[PET-OMAD-S (machine-learned potential)] D022 titanium trialuminide, at 3 GPa (remark: without LO-TO splitting): highest phonon wavenumber at q = 0 (without LO–TO splitting) = 351 cm⁻¹
[PBE+D3(BJ)-ATM] zinc blende gallium nitride (F-43m), +1.2% biaxial strain in the (001) plane (remark: without LO-TO splitting): highest phonon wavenumber at q = 0 (without LO–TO splitting) = 524 cm⁻¹; vs experiment: unstrained GaN (F-43m): highest zone-centre phonon = 552 cm⁻¹
[PBE] Zr4C3N (R-3m): mean density of states in a window of roughly ±0.2 eV centred on EF = 0.163 states/eV per atom
[SevenNet-l3i5 (machine-learned potential)] Sc2HfSiO7 (Cm) (remark: without LO-TO splitting): highest phonon wavenumber at q = 0 (without LO–TO splitting) = 1005 cm⁻¹
[PET-MAD-S 1.6 (machine-learned potential)] delta′-niobium nitride, +2.4% uniaxial strain along [0001] (remark: without LO-TO splitting): highest phonon wavenumber at q = 0 (without LO–TO splitting) = 602 cm⁻¹
[LAK] orthorhombic GeSiCSn (Pmm2): mean density of states in a window of roughly ±0.2 eV centred on EF = 0.234 states/eV per atom, avg. Fermi velocity vF = 8.901 10⁵ m/s
[PBEsol] Hf2ZrWN4 (P3m1), at 5 GPa: volume = 11.2 Å³ per atom
[SevenNet-0 (machine-learned potential)] rock-salt LiCl (Fm-3m): E_form = -1.87 eV per atom; vs experiment: formation enthalpy = -408.27 kJ/mol (powder, 298.15 K, solution calorimetry)
[PET-OMat-S (machine-learned potential)] diamond-cubic germanium (remark: without LO-TO splitting): highest phonon wavenumber at q = 0 (without LO–TO splitting) = 277 cm⁻¹; vs experiment: highest zone-centre phonon = 300.7 cm⁻¹ (diamond, single crystal, 298 K, Raman scattering)
[PBEsol] ZrTa2Si6 (C222): mean density of states in a window of roughly ±0.2 eV centred on EF = 0.224 states/eV per atom
[GW (G0W0 from PBE)] monoclinic Ge4SSe3 (Pm): theoretical band gap = 1.04 eV; vs experiment: GeS0.25Se0.75 (alloy, Pnma): band gap = 1.27 eV (nanostructure, diffuse reflectance)
[PBE] antiperovskite Fe3GaN, no spin: a-axis length = 3.727 angstrom, density = 8.059 g/cm^3, average distance from each atom to its closest neighbor = 2.018 angstrom; vs experiment: Fe3GaN (Pm-3m): a = 3.797 Å (powder, X-ray diffraction)
[GW (G0W0 from PBE)] trigonal Ga4TeSe2S (P3m1): theoretical minimum vertical band gap = 1.393 eV
[PBE+U] triclinic AgAuMn2F6 (P-1): magnetic moment = 0.00 μ_B/atom
[rSCAN] hexagonal cobalt(II) selenide (P63/mmc), at 1.5 GPa: mean density of states in a window of roughly ±0.2 eV centred on EF = 0.787 states/eV per atom, avg. Fermi velocity vF = 3.516 10⁵ m/s
[LDA] tetragonal Fe2PtMn9 (P4/mmm), +3% uniaxial strain along [100]: volume = 10.5 Å³ per atom
[PBEsol] orthorhombic Tl2InCl3 (Cmmm): density = 6.587 g/cm^3, average distance from each atom to its closest neighbor = 3.243 angstrom, a-axis length = 5.313 angstrom, b-axis lattice constant = 15.93 angstrom, c = 3.752 angstrom, mean bond length between the Cl site and its 8 nearest neighbours = 3.252 angstrom
[PET-OMat-S+D3(BJ) (machine-learned potential)] rutile (titanium dioxide), -2% biaxial strain in the (001) plane: volume = 10.2 Å³ per atom; vs experiment: unstrained TiO2 (P42/mnm): volume = 10.39 Å³/atom (300 K, diffraction)
[PBEsol] Bi2TiAlO6 (R3): volume = 11.6 Å³ per atom
[optB88-vdW] monoclinic ScGa3Al2N6 (Cm) (remark: doubtful): reciprocal of the direction-averaged inverse hole effective mass = 0.692 m_e
[PET-OMat-S (machine-learned potential)] trigonal ZrTa2N3 (P-3m1): volume = 11.2 Å³ per atom
[PBE] RuPtNi2Si4 (Pm), +3% uniaxial strain along [100]: mean density of states in a window of roughly ±0.2 eV centred on EF = 0.294 states/eV per atom, strain energy Es = 6.213 meV atom⁻¹, σ_uniaxial (tensile > 0) = 5.331 GPa
[SevenNet-0 (machine-learned potential)] hexagonal NaMo3Se3 (P63/m), -1% biaxial strain in the (11-20) plane: volume = 21.5 Å³ per atom
[rigid-ion Morse (force field)] orthorhombic SnSiO4 (Cmmm), +0.8% biaxial strain in the (001) plane: lowest Γ-point phonon frequency excluding acoustic modes (imaginary reported as negative) = -211.4 cm⁻¹